DFT results

mBJ predicts that MgCdO2 (P4/nmm) has a m<sub>e</sub>* of 0.37 m0.
PBE gives ordered Cd<sub>0.25</sub>Zn<sub>0.75</sub>S (P3m1) (+2.25% shear strain between [0001] and [11-20]) a mean nearest-neighbour distance of 2.376 Å, a d<sub>min</sub>(Zn–first shell) of 2.349 Å and a distance from Zn to its farthest first-shell neighbor of 2.393 Å.
PBE gives ZnMnSeS (P3m1) (+0.8% biaxial strain in the (0001) plane) an a-axis length of 4.042 Å, a lattice parameter c of 26.19 Å, a density of 4.146 g/cm3, a mean nearest-neighbour distance of 2.443 Å, a d<sub>min</sub>(Zn–first shell) of 2.364 Å and a distance from Zn to its farthest first-shell neighbor of 2.485 Å.
PET-OMat-S (machine-learned potential) gives Ba2FeSnO6 (barium iron tin oxide) (P4/mmm, #123) (ε_[001] = -2.25%, uniaxial) a strain-induced change in total energy of 4.231 meV per atom and a uniaxial stress σ (positive in tension) of -4.398 GPa.
PBE predicts that Sr<sub>2</sub>TiSnO<sub>6</sub> (Fm-3m) (+1% biaxial strain in the (110) plane, other dimensions held) has a mean nearest-neighbour distance of 2.161 Å, a d<sub>min</sub>(O–first shell) of 1.975 Å and a distance from O to its farthest first-shell neighbor of 2.076 Å.
PBE predicts that ordered CdS<sub>0.75</sub>Se<sub>0.25</sub> (R3m) (-1% biaxial strain in the (0001) plane) has a V/N of 27 Å3/atom.
PBEsol predicts that ordered In<sub>0.5</sub>Ga<sub>0.25</sub>Al<sub>0.25</sub>N (Pm) has a m<sub>e</sub>* of 0.10 m0.
PET-OMat-S (machine-learned potential) predicts that rock-salt PbTe (+0.8% biaxial strain in the (111) plane) has a V/N of 36 Å3/atom. When unstrained PbTe (Fm-3m) is measured, the volume is 29.18 Å³/atom (diffraction).
HSE06 predicts that an atomically thin sheet of PbSb<sub>2</sub>Se<sub>2</sub>Te<sub>2</sub> (remark: doubtful: the step to a band edge, which was taken from another method's bands, may not hold here) has a calculated E<sub>g</sub> (direct) of 0.529 eV.
PBE+D3(BJ) predicts that 1T-SnS<sub>2</sub> (-1% uniaxial strain along [11-20]) has a total (electronic + ionic) dielectric constant of 16. In experiments on unstrained SnS2 (P-3m1), the static permittivity is 6.2 (along c, infrared reflectivity).
PBE gives AlBP<sub>2</sub> (R3m) a calculated E<sub>g</sub> (direct) of 1.436 eV.
PBE predicts that Dy<sub>5</sub>Co<sub>2</sub>In<sub>4</sub> (Pbam) has a ΔH<sub>f</sub> of -0.4 eV per atom.
PET-OMat-S+D3(BJ) (machine-learned potential) gives Al<sub>6</sub>Se<sub>5</sub>S (Cm) a V/N of 24 Å3/atom.
r²SCAN gives Ti2VMoSi8 (C222) (+2.25% shear strain between [100] and [001]) a calculated E<sub>g</sub> of 0.0 eV.
PBEsol gives GaAl<sub>6</sub>P<sub>7</sub> (Cm) (-1% biaxial strain in the (010) plane) a calculated E<sub>g</sub> (direct) of 1.652 eV.
PBEsol predicts that Ruddlesden-Popper Sr<sub>2</sub>MoO<sub>4</sub> (at 4 GPa) has a V/N of 13 Å3/atom.
PBEsol predicts that L12 Fe3Pd (Pm-3m) (remark: doubtful) has an average v<sub>F</sub> of 2.931 10⁵ m/s.
SevenNet-l3i5 (machine-learned potential) gives TaRePb<sub>2</sub>Si<sub>2</sub> (C2/m) (remark: without LO-TO splitting) a highest Γ-point phonon frequency of 311 cm⁻¹.
r²SCAN gives Cr2S3O10 (P21/m) a largest on-site spin moment of 3.730 μ_B.
PBEsol gives NaLaTa<sub>2</sub>O<sub>7</sub> (P4/mmm) a hole effective mass (harmonic mean over directions) of 1.020 m0.
PET-OMat-S (machine-learned potential) predicts that PbSnSTe (R3m) (-1.2% biaxial strain in the (0001) plane) has a V/N of 30 Å3/atom.
HSE06 predicts that wurtzite CdSe (P63mc) (-1.2% biaxial strain in the (0001) plane) has a calculated E<sub>g</sub> of 1.2 eV. When unstrained CdSe (P63mc) is measured, the band gap is 1.7 eV (bulk).
PBEsol gives LiNbNCl (P-6m2) (at 3 GPa) an a-axis length of 3.012 Å, a lattice parameter c of 12.77 Å, a density of 4.941 g/cm3, a mean nearest-neighbour distance of 2.287 Å, a d<sub>min</sub>(Nb–first shell) of 2.155 Å and a distance from Nb to its farthest first-shell neighbor of 2.551 Å.
PET-MAD-S 1.6 (machine-learned potential) predicts that ordered In<sub>0.75</sub>Ga<sub>0.25</sub>P<sub>0.25</sub>Sb<sub>0.75</sub> (Pmm2) (+2.4% uniaxial strain along [001]) has a V/N of 31 Å3/atom.
rigid-ion Morse (force field) gives baddeleyite (ZrO<sub>2</sub>) (+3% biaxial strain in the (001) plane, other dimensions held) a strain-induced change in total energy of 40.60 meV per atom and an average of the two in-plane principal stresses (tension taken as positive) of 17.15 GPa.
r²SCAN gives Sn<sub>3</sub>GeSi<sub>3</sub> (Cm) a d<sub>min</sub>(Sn–first shell) of 2.576 Å and a distance from Sn to its farthest first-shell neighbor of 2.828 Å.
rigid-ion Morse (force field) gives Mg4Zn3O7 (R3m) (+1% biaxial strain in the (0001) plane, other dimensions held) a strain-induced change in total energy of 2.430 meV per atom and an average of the two in-plane principal stresses (tension taken as positive) of 4.072 GPa.
r²SCAN gives Pb<sub>3</sub>Ti<sub>2</sub>SnO<sub>9</sub> (Pm) a calculated E<sub>g</sub> (direct) of 2.542 eV.
LDA gives In2SbBi (P4mm) (remark: doubtful) a D(E) averaged from about 0.2 eV below to about 0.2 eV above E<sub>F</sub> of 0.279 states/eV per atom.
RPBE predicts that Sc<sub>5</sub>InN<sub>6</sub> (C2/m) has a m<sub>e</sub>* of 0.41 m0.
r²SCAN gives SnSiGe2 (P-4m2) (+3.6% uniaxial strain along [001]) a frequency of the lowest Γ-point optical mode (negative values denote imaginary frequencies) of 54.98 cm⁻¹.
vdW-DF-cx gives TaSbS<sub>5</sub> (Amm2) a V/N of 27 Å3/atom.